[PET-OMAD-S (machine-learned potential)] C15 ZrMo2 in Fd-3m: mean atomic volume = 17.8 Å^3/atom; vs observed: volume = 18.20 Å³/atom (diffraction)
[DFT-PBEsol] In3Cu5O4 in Cm, No. 8, at 4.5 GPa: mean atomic volume = 14.7 Å^3/atom
[MACE-MPA-0 (machine-learned potential)] Sr2HfTiO6 in P4/m, No. 83: mean atomic volume = 13.1 Å^3/atom
[optB88-vdW] orthorhombic calcium chloride in Pnnm, No. 58: mean atomic volume = 27.5 Å^3/atom; vs observed: volume = 28.09 Å³/atom (diffraction)